Computed values

At the r²SCAN+rVV10 level, Li3Al2 (R-3m, #166) shows an a-axis lattice constant of 4.444 Å and a unit-cell edge length c of 14.118 Å. In experiments on Li3Al2 (R-3m), a = 4.482, c = 14.18 Å (powder X-ray diffraction).
According to vdW-DF3-opt2, aragonite-type strontium carbonate has a V/N of 12.8 A^3/atom. As measured, it has a volume of 12.95 Å³/atom (diffraction).